Zn4SnSiO8 (space group F-43m)
functional: DFT (r2SCAN)
mean electronic dielectric constant ε∞: 4.087
zero-frequency electronic refractive index (directional average): 2.022
optical anisotropy Δn (ne − no): 0.000

WMoSe4 (space group Pmma), sheet, 1-layer
functional: HSE06@PBE
calculated energy gap: 2.04 eV
experimental value: Mo0.5W0.5Se2 (monolayer, P63/mmc): optical gap = 1.57 eV (monolayer, 300 K, photoluminescence)

Zr4Te3SSe4, sheet
functional: DFT (PBE)
average nearest-neighbour interatomic distance: 2.704 Å
thickness excluding van der Waals radii: 3.443 Å
lattice constant a: 7.681 Å
average distance from S to its 3 nearest neighbors: 2.563 Å
average distance from Te to its 3 nearest neighbors: 2.935 Å

BiSbTe3 (space group C2/m)
functional: PBE+D3(BJ)
remark: doubtful: the gap is so narrow that the bands may be crossed or inverted
calculated energy gap: 0.06 eV

CuAu-ordered AlGaAs2 (space group P-4m2), cadmium substitutional on aluminum (Cd_Al), 1 out of 8
functional: DFT (PBE)
remark: doubtful: the cell isn't fully relaxed
ΔE_sub: 1.39 eV

MgSiO3, (001) film, thickness ~7 Å, Se replacing the outermost O atoms
functional: HSE06@PBE
calculated energy gap: 2.01 eV

black As
functional: rev-vdW-DF2
atomic volume: 22.9 Å3/atom
experimental value: volume = 22.43 Å³/atom (diffraction)

MgZr(11-20) surface (space group R-3m), 10.6 Å thick layer
functional: optB88-vdW
remark: doubtful: it includes the strain energy of another functional's geometry
γ_surf: 1.38 J/m²